First-principles data

SrMgMn2O4 (space group I-42m)
functional: r2SCAN
formation energy: -2.36 eV per atom

CuKS (space group No. 62)
functional: r2SCAN
formation energy: -0.87 eV per atom

TiCa2SiO6 (space group No. 14)
functional: HSE06
formation energy: -3.12 eV per atom

NbFeI6 (space group No. 5)
functional: r2SCAN+U+rVV10
formation energy: -0.50 eV per atom

CuYBaS3 (space group No. 63)
functional: r2SCAN
formation energy: -1.99 eV per atom

IrFeP (space group No. 62)
functional: r2SCAN
formation energy: -0.37 eV per atom

CrCoCsF6 (space group No. 12)
functional: r2SCAN+U
formation energy: -2.89 eV per atom

FeMnLu2O6 (space group No. 14)
functional: r2SCAN+U
formation energy: -2.90 eV per atom

CrRbF3 (space group No. 15)
functional: r2SCAN+U
formation energy: -2.88 eV per atom

TaAlEu2O6 (space group No. 225)
functional: PBE
formation energy: -3.01 eV per atom

TiAsI3Cl4 (space group No. 186)
functional: r2SCAN+D4
formation energy: -1.11 eV per atom

PdNa2Te2 (space group No. 71)
functional: r2SCAN
formation energy: -0.79 eV per atom

Ru2Th (space group No. 227)
functional: r2SCAN
formation energy: -0.30 eV per atom
observed: formation enthalpy -86.5 kJ/mol (give or take 0.017, by direct synthesis calorimetry)

NiTa2 (space group No. 180)
functional: PBE
formation energy: -0.23 eV per atom

CuLi2PO4 (space group No. 31)
functional: r2SCAN
formation energy: -2.12 eV per atom

Ga2La (space group No. 141)
functional: r2SCAN
formation energy: -0.80 eV per atom
observed: Ga2La (P6/mmm): formation enthalpy -208 kJ/mol (give or take 0.025, by direct synthesis calorimetry)